Computed values

| Compound | Space group | System | Functional | Remark | Volume [Å³/atom] | expt. |
|---|---|---|---|---|---|---|
| Pd (palladium) | - | at 2.5 GPa | GFN1-xTB (tight binding) | - | 15.6 | Pd (Fm-3m) at ambient pressure: volume = 14.75 Å³/atom (diffraction) |
| Cd3GaN | Pm-3m | - | PET-OMat-S (machine-learned potential) | - | 20.2 | - |
| TaMoCo6 | P-6m2 | -1.5% biaxial strain in the (0001) plane | r²SCAN | - | 11.2 | - |
| In2ScAlO6 | Cm, No. 8 | - | PET-OMat-S+D3(BJ) (machine-learned potential) | - | 12.0 | - |
| MnPt | P4/mmm | +1% biaxial strain in the (001) plane | PET-OMat-S (machine-learned potential) | doubtful: it relaxed to a cell whose proportions differ from the given one's by over 8% | 15.1 | unstrained MnPt (P4/mmm): volume = 14.66 Å³/atom (diffraction) |
| TiO2 | Fd-3m | - | PBE+U | - | 25.5 | TiO2 (P42/mnm): volume = 10.41 Å³/atom (diffraction) |
| ordered Zr0.375Hf0.625Si | Pmm2, No. 25 | at 2 GPa | PET-OMat-S (machine-learned potential) | - | 17.7 | - |
| In4Sb3Bi | P-4m2, No. 115 | - | SevenNet-0+D3(BJ) (machine-learned potential) | - | 35.9 | - |
| Si6GeC5 | P31m, No. 157 | -1.5% uniaxial strain parallel to [11-20] | PET-MAD-S 1.6+D3(BJ) (machine-learned potential) | - | 11.5 | - |
| pyrochlore cadmium osmate | - | -2% uniaxial strain parallel to [111] | PBEsol | - | 11.9 | - |
| ZnO (zinc(II) oxide) | F-43m, No. 216 | - | PBE+D4+U | - | 11.4 | ZnO (P63mc): volume = 11.80 Å³/atom (diffraction) |
| ordered Ge0.25Si0.75 | P3m1, No. 156 | at 1 GPa | PBEsol | - | 20.5 | - |